Calculated properties

Compound & Symmetry & Case & expt. & Functional & Calculated band gap [eV] \\
\hline
trigonal ordered Cd₀.₂₅Zn₀.₇₅S₀.₇₅Se₀.₂₅ & P3m1, no. 156 & - & - & LDA & 1.24 \\
L21 AlFe₂Ta & - & - & - & HSE06 & 1.82 \\
trigonal GaB₂P₂Sb & P3m1, no. 156 & - & - & PBEsol+D3(BJ) & 0.00 \\
monoclinic Zn₃Mg₃S₂Se₄ & Cm, no. 8 & - & - & HSE06 & 3.00 \\
In3AlGaSb5 & Cm & - & - & HSE06 & 0.66 \\
triclinic Cu₂SrSiS₃Se & P1, no. 1 & -0.8% biaxial strain in the (001) plane & - & HSE06 & 2.59 \\
tetragonal PtTiO₄ & I4₁md, no. 109 & - & - & DD-r2SCANH & 2.13 \\
wurtzite CdS & P6₃mc, no. 186 & - & band gap = 2.42 eV & DD-r2SCANH & 2.56 \\
tetragonal RuWMo₄ & P4/mmm, no. 123 & on the lattice of Ta4WRu & - & rev-vdW-DF2 & 0.00 \\
monoclinic SiO₂ & C2, no. 5 & -2.4% biaxial strain in the (010) plane, other dimensions held & unstrained SiO2 (hexagonal, P3121): band gap = 8.9 eV (direct) & GGA-PBEsol & 5.75 \\
Ti2RuRh & Fm-3m & - & - & HSE06 & 0.00 \\
rhombohedral ordered Mg₀.₂₅Hg₀.₇₅Se₀.₂₅Te₀.₇₅ & R3m, no. 160 & -0.8% biaxial strain in the (0001) plane & - & HSE06 & 0.19 \\
orthorhombic Al₄NiRhRu₂ & Pmm2, no. 25 & -3% uniaxial strain along [100] & - & GGA-PBEsol & 0.00 \\
rhombohedral Cu₅Ge & R32, no. 155 & +0.8% biaxial strain in the (0001) plane & - & HSE06 & 0.00 \\
rock-salt PbSe & Fm-3m & - & band gap = 0.27 eV (powder, diffuse reflectance) & HSE06 & 0.80 \\
NiPtCuAl & Pmmm & on the lattice of AgPtCuAl & - & HSE06 & 0.00 \\
tetragonal Al₂CuW & P4/mmm, no. 123 & - & - & GGA-PBEsol & 0.00 \\
B19 PtNb & - & - & PtNb (phase not stated): band gap = 0 eV (a metal, no gap) & HSE06 & 0.00 \\
triclinic Pb₂GeO₄ & P1, no. 1 & - & - & rev-vdW-DF2 & 1.77 \\
orthorhombic ZrMg₂GeN₄ & Pmn2₁, no. 31 & - & - & HSE06 & 4.16 \\
orthorhombic ordered In₀.₇₅Al₀.₂₅P₀.₅As₀.₅ & Amm2, no. 38 & +0.5% uniaxial strain along [001] & - & r²SCAN & 0.98 \\
trigonal ordered LaTlS₀.₅Se₁.₅ & P3m1, no. 156 & on the lattice of Y2Tl2SSe3 & - & ωB97X & 6.00 \\
trigonal TaNb₂HfN₄ & P3m1, no. 156 & on the lattice of HfNb2VN4 & - & HSE12+SOC & 0.00 \\
γ-InSe & R3m & -3% biaxial strain in the (0001) plane, other dimensions held & unstrained InSe (γ, R3m): band gap = 1.29 eV & HSE06+D3(BJ) & 1.64 \\
orthorhombic Al₄CuTi & Amm2, no. 38 & - & - & r²SCAN & 0.00 \\
ScInPbI6 & P312 & - & - & HSE06 & 2.98 \\
tetragonal Sn₃PtBa & I4mm, no. 107 & on the lattice of BaPtGe3 & - & HISS+SOC & 0.00 \\
orthorhombic Sb₂Te₅ & Fdd2, no. 43 & on the lattice of As2Te5 & - & GGA-PBEsol & 0.27 \\
hexagonal Ti₂GeN & P6₃/mmc, no. 194 & - & - & HSE06 & 0.00 \\
ReSeTe & Pm & - & - & HSE06+D3(BJ) & 0.00 \\
monoclinic IBrCl₂ & Cm, no. 8 & - & - & DD-PBE0 & 2.47 \\
tetragonal CuRu & I4₁/amd, no. 141 & - & - & WC & 0.00 \\